Within LDA, cubic VC is found to have an average volume per atom of 8.6 Å3/atom. As measured, it has a volume of 9.14 Å³/atom (diffraction).